First-principles data

Crystal  Symmetry  Case  Theory  Remark  Result  experimental value
Be2Cd3S4Te  I-4m2  -  DFT-PBEsol  -  lattice parameter along the a axis 3.875 Å; unit-cell edge length c 28.77 Å; ρ_calc 4.698 g/cm^3; average nearest-neighbour interatomic distance 2.344 Å; minimum nearest-neighbour distance 2.194 Å  -
stishovite (SiO2)  -  (100) face, slab thickness = 6.4 Å  optB88-vdW  -  E_vac − E_VBM 8.9 eV  SiO2 (amorphous): ionisation energy 9.4 eV
Sc2InN3  C2/m  neutral vacant indium site, 24-atom supercell, referenced to the pure elements  DFT-PBE  -  E_form 4.6 eV  -
zinc-blende SiGe  F-43m  neutral germanium on the silicon site, supercell of 32 atoms  DFT-PBEsol  -  computed largest spacing between adjacent energy levels near the Fermi level 0.462 eV; computed energy of the lowest unoccupied state relative to the highest occupied state 0.462 eV  Si0.5Ge0.5 (alloy, amorphous): optical gap 1.43 eV (film, hydrogenated a-Si,Ge:H, about 50 at.% Ge, magnetron sputtered, Tauc plot)
SnPt2S2Te3Se  -  isolated sheet  LAK  doubtful  E_vac − E_VBM 5.6 eV  -
GaAl4P5  I-4  neutral vacant aluminum site, supercell of 30 atoms  revPBE  -  net spin magnetisation per cell 2.999 μB; largest on-site spin moment 0.219 μB  -
NbMo3S4Se4  Pm  antimony on the selenium site (site 1 of 4), 25% Sb substitution  DFT (LDA)  -  electronic density of states near the Fermi level (within about 0.4 eV) 0.277 states/eV per atom  -
HfZrSe2Te2  C2/m  sheet, 1 layer  DFT-PBE  -  work function 4.9 eV  -
InGa5Te6  Cm  -  DFT-HSE06  -  computed largest spacing between adjacent energy levels near the Fermi level 1.184 eV; computed energy of the lowest unoccupied state relative to the highest occupied state 1.184 eV  -
SnGeSi4N8  R3m  neutral vacant nitrogen site (next to 1 Ge and 3 Si), 28-atom supercell, referenced to the pure elements  PET-OMat-S (machine-learned potential)  -  E_form 3.0 eV  -
Ta2WMoSi8  Cmm2  -  DFT (LDA)  -  electronic density of states near the Fermi level (within about 0.4 eV) 0.251 states/eV per atom  -
ZrGe3Si2N8  Imm2  -  HSE06@PBE  -  computed largest spacing between adjacent energy levels near the Fermi level 3.121 eV; computed energy of the lowest unoccupied state relative to the highest occupied state 3.121 eV  -
HfNbO4  P4/mmm  (101) face, slab thickness = 8.7 Å  DFT-PBE  -  work function 3.9 eV  -
Al3GaAs4  Pm-3m  -  DFT-PBE  -  atomic volume 19 Å^3/atom  -
WMoO6  P4cc  Nb substituting for W, 1 in 4  DFT-PBEsol  -  lattice parameter along the a axis 5.323 Å; unit-cell edge length c 7.953 Å; average nearest-neighbor distance at the 5-coordinate dopant site 1.926 Å; volumetric strain based on volume per atom 4.558 %  -
WSiC2  P63mc  -  DFT-PBE  -  electronic density of states near the Fermi level (within about 0.4 eV) 0.451 states/eV per atom  -
PtPdSi2  Pmc21  -  DFT-PBEsol  -  formation enthalpy -0.7 eV per atom  -
CoF2  P42/mnm  -  DFT-PBEsol  -  largest on-site spin moment 2.683 μB  ordered moment 2.57 μB (for Co, at a low temperature)
MgGa2GeN4  I-4  scandium on the gallium site (site 2 of 2), substitution level 1/10  DFT-PBEsol  -  computed largest spacing between adjacent energy levels near the Fermi level 2.012 eV; computed energy of the lowest unoccupied state relative to the highest occupied state 2.012 eV  -
Sr2SeS  P4/mmm  -  MS2  -  ΔH_mix relative to SrS (Fm-3m) and SrSe (Fm-3m) 14.60 meV per atom  -
TaNbAsP  Imm2  (010) surface, 3.4 Å film  DFT-PBE  -  average nearest-neighbour interatomic distance 2.458 Å; z_max − z_min of the slab's atomic positions 4.778 Å; minimum nearest-neighbour distance 2.416 Å  -
Mg4SiGe3N8  P1  -  PET-MAD-S 1.6 (machine-learned potential)  -  polycrystalline transverse sound velocity 4.862 km/s; Debye temperature derived from elastic moduli 712.6 K  -
Sn2SeS3  P-3m1  isolated sheet, layer count 1  PBE+D3(BJ)  -  electron affinity 5.2 eV  -
wurtzite InN  -  neutral nitrogen self-interstitial, supercell of 36 atoms  DFT-PBE  doubtful: the moment doesn't fit the electron count, so bands are partly filled on this k-mesh  net spin magnetisation per cell 1.548 μB; largest on-site spin moment 0.290 μB  -